Simulation summary

Within B3LYP, half-Heusler lithium zinc nitride (on the r2SCAN structure) is found to have a calculated smallest direct gap of 2.33 eV. Experiment gives it a band gap of 1.98 eV (photoacoustic spectroscopy).
Within PBE+D3, orthorhombic ZrSnS₃ in Pnma, no. 62 is found to have a V/N of 23.1 Å³/atom. In the lab, ZrSnS3 (Pnma) shows a volume of 23.63 Å³/atom (295 K, diffraction).